Calculated properties

With GGA-PBE, we obtain for OsSr2O6 in Fm-3m a cell volume per atom of 14.1 Å3/atom. With r2SCAN+rVV10, we obtain for Au4K3Te8 in P4/m a cell volume per atom of 33.2 Å3/atom. Calculations on TaOsNa2O6 in P21/c with r2SCAN+rVV10 yield a cell volume per atom of 11.3 Å3/atom. With r²SCAN, we obtain for beta-Li3BN2 a cell volume per atom of 9.3 Å3/atom. In the lab, Li3BN2 (P42/mnm) shows a volume of 9.45 Å³/atom (diffraction). With r2SCAN+rVV10, we obtain for PdMgBr6 in C2 a cell volume per atom of 27.6 Å3/atom. With r²SCAN, we obtain for ScTlS2 in P63/mmc a cell volume per atom of 23.2 Å3/atom. With r2SCAN+rVV10, we obtain for Bi2MgSrCs2 in Pccm a cell volume per atom of 43.2 Å3/atom. Calculations on Mn7B8 in Cm with GGA-PBE yield a cell volume per atom of 8.5 Å3/atom. Calculations on L12 PtFe3 in Pm-3m (without spin polarization) with GGA-PBE yield a cell volume per atom of 11.6 Å3/atom. Experimentally, PtFe3 (Pm-3m) has a volume of 12.97 Å³/atom (diffraction). Calculations on MoNbTi2 in Fm-3m with r²SCAN yield a cell volume per atom of 16.4 Å3/atom. With r²SCAN, we obtain for HfHgO3 in R-3c a cell volume per atom of 13.0 Å3/atom. Calculations on PdLiF3 in R3c with HSE06 yield a cell volume per atom of 12.2 Å3/atom. Calculations on VCuRb2Se4 in Fddd with GGA-PBE yield a cell volume per atom of 31.0 Å3/atom. With r²SCAN, we obtain for KY2CuS4 in Cmcm a cell volume per atom of 22.8 Å3/atom. Experiment gives it a volume of 22.50 Å³/atom (diffraction). With r²SCAN, we obtain for Ga3RuY in Pm-3m a cell volume per atom of 17.4 Å3/atom. With r²SCAN, we obtain for OsY in Pm-3m a cell volume per atom of 19.7 Å3/atom.